Calculations on tetragonal MgCs₃Br₅ in I4/mcm with SevenNet-0 (machine-learned potential) yield a VRH shear modulus G of 3.76 GPa, a Young's modulus (Voigt–Reuss–Hill average) of 9.78 GPa, a C11 of 10.73 GPa, a C12 of 6.51 GPa, a C13 of 6.35 GPa and a C33 of 14.37 GPa.
Calculations on rhombohedral CrZrN₂ in R-3m with MACE-MPA-0 (machine-learned potential) yield a VRH shear modulus G of 104.5 GPa, a Young's modulus (Voigt–Reuss–Hill average) of 271.0 GPa, a C11 of 362.7 GPa, a C12 of 154.4 GPa, a C13 of 158.4 GPa and a C33 of 331.6 GPa.
Calculations on Mg6S3Se2Te in P3m1 with PET-MAD-S 1.6 (machine-learned potential) yield a VRH shear modulus G of 18.01 GPa, a Young's modulus (Voigt–Reuss–Hill average) of 48.17 GPa, a C11 of 75.87 GPa, a C12 of 39.05 GPa, a C13 of 34.76 GPa and a C33 of 75.34 GPa.
Calculations on trigonal Ga₃InSe₂S₂ in P3m1 with PET-OMat-S+D3(BJ) (machine-learned potential) yield a VRH shear modulus G of 19.57 GPa, a Young's modulus (Voigt–Reuss–Hill average) of 48.97 GPa, a C11 of 90.78 GPa, a C12 of 25.80 GPa, a C13 of 10.34 GPa and a C33 of 43.95 GPa.
Calculations on wurtzite ZnSe in P63mc with PET-OMat-S (machine-learned potential) yield a VRH shear modulus G of 26.75 GPa, a Young's modulus (Voigt–Reuss–Hill average) of 69.19 GPa, a C11 of 93.90 GPa, a C12 of 42.39 GPa, a C13 of 30.16 GPa and a C33 of 108.9 GPa. Experiment gives ZnSe (F-43m) a shear modulus of 29.1 GPa and a Young's modulus of 75.4 GPa (polycrystal, ultrasonic pulse-echo overlap).
Calculations on orthorhombic TiGeO₄ in Cmmm (same cell size and shape as SnGeO₄) with rigid-ion Morse (force field) yield a VRH shear modulus G of 110.7 GPa, a Young's modulus (Voigt–Reuss–Hill average) of 275.1 GPa, a Hill-averaged Poisson ratio of 0.243, a longitudinal sound velocity vl (polycrystalline) of 8.241 km/s, a transverse acoustic velocity vT in polycrystalline form of 4.801 km/s and an elastic Debye temperature θD of 721.0 K.
With PET-OMAD-S+D3(BJ) (machine-learned potential), we obtain for Al4As3Sb in R3m a VRH shear modulus G of 32.53 GPa, a Young's modulus (Voigt–Reuss–Hill average) of 83.84 GPa, a C11 of 113.5 GPa, a C12 of 44.27 GPa, a C13 of 37.86 GPa and a C33 of 128.9 GPa.
Calculations on monoclinic Ni₂CoMnB₄ in Pm with SevenNet-l3i5 (machine-learned potential) yield a VRH shear modulus G of 91.39 GPa, a Young's modulus (Voigt–Reuss–Hill average) of 247.2 GPa, a Hill-averaged Poisson ratio of 0.352, a longitudinal sound velocity vl (polycrystalline) of 7.560 km/s, a transverse acoustic velocity vT in polycrystalline form of 3.611 km/s and an elastic Debye temperature θD of 601.3 K.
With PET-MAD-S 1.6 (machine-learned potential), we obtain for orthorhombic Al₃GaInSb₅ in Imm2 a VRH shear modulus G of 25.04 GPa and a Young's modulus (Voigt–Reuss–Hill average) of 64.10 GPa.
With rVV10, we obtain for α-SnS in Pnma a VRH shear modulus G of 17.89 GPa, a Young's modulus (Voigt–Reuss–Hill average) of 45.08 GPa and a Hill-averaged Poisson ratio of 0.260. Experimentally, it has a shear modulus of 23.11 GPa (polycrystal, 97% dense, ultrasonic speeds), a Young's modulus of 39.6 GPa (ultrasonic pulse echo) and a Poisson's ratio of 0.251 (polycrystal, 97% dense, ultrasonic longitudinal and transverse speeds).
Calculations on orthorhombic Ti₂VSi₆ in Fmmm with SevenNet-l3i5 (machine-learned potential) yield a VRH shear modulus G of 38.30 GPa and a Young's modulus (Voigt–Reuss–Hill average) of 105.2 GPa.
Calculations on trigonal Al₂W₃Ti₃C₄ in P3m1 with MACE-MPA-0 (machine-learned potential) yield a VRH shear modulus G of 130.8 GPa, a Young's modulus (Voigt–Reuss–Hill average) of 331.1 GPa, a C11 of 419.4 GPa, a C12 of 159.8 GPa, a C13 of 157.8 GPa and a C33 of 339.2 GPa.
Calculations on Zn3HgSTe3 in Pmm2 with Stillinger-Weber (force field) yield a VRH shear modulus G of 21.19 GPa and a Young's modulus (Voigt–Reuss–Hill average) of 56.69 GPa.
With EAM (force field), we obtain for cubic Co₂Mo in Fd-3m a VRH shear modulus G of 70.10 GPa, a Young's modulus (Voigt–Reuss–Hill average) of 185.7 GPa, a C11 of 247.9 GPa, a C12 of 140.2 GPa and a C44 of 83.63 GPa.
Calculations on rhombohedral HfVCN in R3m with SevenNet-l3i5 (machine-learned potential) yield a VRH shear modulus G of 149.4 GPa, a Young's modulus (Voigt–Reuss–Hill average) of 386.0 GPa, a C11 of 502.9 GPa, a C12 of 230.5 GPa, a C13 of 202.7 GPa and a C33 of 503.9 GPa.
Calculations on tetragonal CoRuWTi in P4mm with PET-OMat-S (machine-learned potential) yield a VRH shear modulus G of 81.79 GPa, a Young's modulus (Voigt–Reuss–Hill average) of 217.2 GPa, a C11 of 327.0 GPa, a C12 of 95.43 GPa, a C13 of 192.0 GPa and a C33 of 302.5 GPa.
Calculations on VC in Fm-3m (on the lattice of TiC) with PET-OMat-S (machine-learned potential) yield a VRH shear modulus G of 136.4 GPa, a Young's modulus (Voigt–Reuss–Hill average) of 324.9 GPa, a C11 of 316.7 GPa, a C12 of 104.4 GPa, a C44 of 161.3 GPa and a Hill-averaged Poisson ratio of 0.191. In the lab, unstrained VC (Fm-3m) shows a shear modulus of 163 GPa (polycrystal, 298 K) and a Poisson's ratio of 0.22 (298 K). In the lab, unstrained VC (cubic, Fm-3m) shows a Young's modulus of 430 GPa.
Calculations on 3R graphite (C) (C2/m before relaxation) with GFN1-xTB (tight binding) yield a VRH shear modulus G of 110.5 GPa, a Young's modulus (Voigt–Reuss–Hill average) of 275.5 GPa, a C11 of 1169 GPa, a C12 of 336.9 GPa, a C13 of 2.07 GPa and a C33 of 24.41 GPa. Experimentally, C (diamond, Fd-3m) has a shear modulus of 536 GPa (isotropic-solid value) and a Young's modulus of 1000 GPa.
With PET-OMat-S (machine-learned potential), we obtain for monoclinic Al₂InSc₂N₅ in C2/m a VRH shear modulus G of 120.8 GPa, a Young's modulus (Voigt–Reuss–Hill average) of 302.6 GPa, a max. Γ phonon freq. (computed cell) of 688.0 1/cm, an E_rel (reference: Imm2 ordering, 37% unlike pairs) of 0.228 meV per atom, a Hill-averaged Poisson ratio of 0.252 and a longitudinal sound velocity vl (polycrystalline) of 8.420 km/s.
Calculations on orthorhombic HgCd₂MgSe₄ in Amm2 with PET-MAD-S 1.6 (machine-learned potential) yield a VRH shear modulus G of 15.40 GPa and a Young's modulus (Voigt–Reuss–Hill average) of 41.69 GPa.
Calculations on tetragonal Cd₄MgS₅ in I-4 with PET-MAD-S 1.6 (machine-learned potential) yield a VRH shear modulus G of 15.98 GPa, a Young's modulus (Voigt–Reuss–Hill average) of 44.07 GPa, a C11 of 77.34 GPa, a C12 of 48.80 GPa, a C13 of 55.04 GPa and a C33 of 72.01 GPa.
With MACE-MPA-0 (machine-learned potential), we obtain for Co2PdMn in P21/m a VRH shear modulus G of 54.30 GPa, a Young's modulus (Voigt–Reuss–Hill average) of 142.0 GPa, a Hill-averaged Poisson ratio of 0.307, a longitudinal sound velocity vl (polycrystalline) of 4.635 km/s, a transverse acoustic velocity vT in polycrystalline form of 2.444 km/s and an elastic Debye temperature θD of 348.2 K.
With GFN1-xTB (tight binding), we obtain for monoclinic Al₇P₆As in Cm a VRH shear modulus G of 36.62 GPa, a Young's modulus (Voigt–Reuss–Hill average) of 93.46 GPa, a Hill-averaged Poisson ratio of 0.276, a calculated Vickers hardness (empirical relation) of 5.529 GPa, a longitudinal sound velocity vl (polycrystalline) of 6.903 km/s and a transverse acoustic velocity vT in polycrystalline form of 3.839 km/s.
Calculations on hexagonal NbSiC₂ in P6₃mc with PET-MAD-S 1.6 (machine-learned potential) yield a VRH shear modulus G of 80.14 GPa, a Young's modulus (Voigt–Reuss–Hill average) of 211.6 GPa, a C11 of 320.7 GPa, a C12 of 76.19 GPa, a C13 of 173.2 GPa and a C33 of 298.7 GPa.